Calculated properties

We ran r²SCAN+D4 on a neutral interstitial oxygen atom in In$_{3}$GaTe$_{4}$ (P3m1, #156) (32-atom cell) and found that its computed widest gap near the Fermi level is 0.525 eV and its computed gap between filled and empty levels is 0.525 eV.

We ran HSE06@PBE on a sulfur dopant on a nitrogen site (site 3 of 4) in α-trisilicon tetranitride (P31c, #159) (1 in 16) and found that its computed widest gap near the Fermi level is 2.840 eV, its computed gap between filled and empty levels is 1.471 eV, its net spin moment of the cell is 1 μB and its largest spin moment on one atom is 0.187 μB. As measured, undoped Si3N4 (P31c) has an optical gap of 5.6 eV (powder, diffuse reflectance edge).

When a neutral O vacancy in Bi2O2Se (I4/mmm) (25-atom cell) is calculated with WC, the computed widest gap near the Fermi level is 0.584 eV and the computed gap between filled and empty levels is 0.584 eV.

We ran HSE06 on CaHgOS (P6$_{3}$mc, #186) (under +1.6% of biaxial strain in the (0001) plane (on the ordered crystal's own axes)) and found that its computed widest gap near the Fermi level is 1.754 eV and its computed gap between filled and empty levels is 1.754 eV.